CsSiPTe (C2) by r2SCAN+rVV10 -> formation energy -0.56 eV atom⁻¹
CoPtCu2Au7O2 (P3m1) by r2SCAN+rVV10 -> formation energy -0.31 eV atom⁻¹
Sn3P4 (P2_1/c) by DFT (r2SCAN) -> formation energy -0.03 eV atom⁻¹
Ba2LuSbO6 (Fm-3m) by DFT (r2SCAN) -> formation energy -2.96 eV atom⁻¹
TcSb2 (Pnnm) by DFT (r2SCAN) -> formation energy -0.06 eV atom⁻¹
Ca3GeO (C2221) by hybrid DFT (HSE06) -> formation energy -1.58 eV atom⁻¹
L10 TiRh by DFT (r2SCAN) -> formation energy -0.79 eV atom⁻¹ [expt.: TiRh (phase not stated): formation enthalpy = -143 kJ/mol (calorimetry at 1400 K, high-temperature mixing calorimetry)]
Cs2SrTa2O7 (C2/c) by DFT (r2SCAN) -> formation energy -2.85 eV atom⁻¹
BaHfCl6 (P-31c) by r2SCAN+rVV10 -> formation energy -2.46 eV atom⁻¹
RhHgCd (P4/mmm) by DFT (r2SCAN) -> formation energy -0.13 eV atom⁻¹
KAlSiS4 (I-4) by DFT-LDA -> formation energy -1.04 eV atom⁻¹
Mg2PdIn2 (I4/mmm) by r2SCAN+rVV10 -> formation energy -0.35 eV atom⁻¹
demicheleite-(Cl) (BiSCl) (Pnma) by r2SCAN+rVV10 -> formation energy -0.83 eV atom⁻¹ [expt.: formation enthalpy = -207.5 kJ/mol (powder, 298 K, decomposition pressure measurements)]
Cu2Ge (P4/nmm) by DFT (PBEsol) -> formation energy 0.02 eV atom⁻¹
cubic Laves phase MgZn2 by DFT (r2SCAN) -> formation energy -0.15 eV atom⁻¹ [expt.: MgZn2 (P63/mmc): formation enthalpy = -41.4 kJ/mol (298 K, acid solution calorimetry)]
LiGeBr3 (Pna21) by r2SCAN+rVV10 -> formation energy -1.02 eV atom⁻¹
YAgO2 (P63/mmc) by hybrid DFT (HSE06) -> formation energy -2.37 eV atom⁻¹
Tl2BaSrF6 (P4mm) by hybrid DFT (HSE06) -> formation energy -3.13 eV atom⁻¹
ScNbAs2 (P6_3/mmc) by DFT (r2SCAN) -> formation energy -1.10 eV atom⁻¹
NaBiCu2Cl6 (R-3) by r2SCAN+rVV10 -> formation energy -1.14 eV atom⁻¹
CaRh3CdSn (P3m1) by DFT (PBE) -> formation energy -0.40 eV atom⁻¹
TiMoB2 (Amm2) by DFT (PBE) -> formation energy -0.82 eV atom⁻¹
Re4Tc (Cmcm) by DFT (r2SCAN) -> formation energy 0.00 eV atom⁻¹
GeIrSe (P2_1/c) by r2SCAN+rVV10 -> formation energy -0.51 eV atom⁻¹
ordered Hf2Ga0.5Al0.5C (P-6m2) by DFT (r2SCAN) -> formation energy -0.81 eV atom⁻¹
KLiZnSe2 (I-4m2) by DFT (r2SCAN) -> formation energy -1.25 eV atom⁻¹
Ba2PdH6 (Fmmm) by DFT (r2SCAN) -> formation energy -0.53 eV atom⁻¹
RbBr3 (Pnma) by r2SCAN+rVV10 -> formation energy -1.06 eV atom⁻¹ [expt.: formation enthalpy = -100 kcal/mol (298 K)]
Ti2O3(OH)2·2H2O (C2/m) by r2SCAN+rVV10 -> formation energy -1.95 eV atom⁻¹
Nb5Te4 (I4/m) by r2SCAN+rVV10 -> formation energy -0.46 eV atom⁻¹
Hg3GeF6 (P2/m) by rev-vdW-DF2 -> formation energy -1.76 eV atom⁻¹
CaNi2As2 (I4/mmm) by DFT (PBE) -> formation energy -0.67 eV atom⁻¹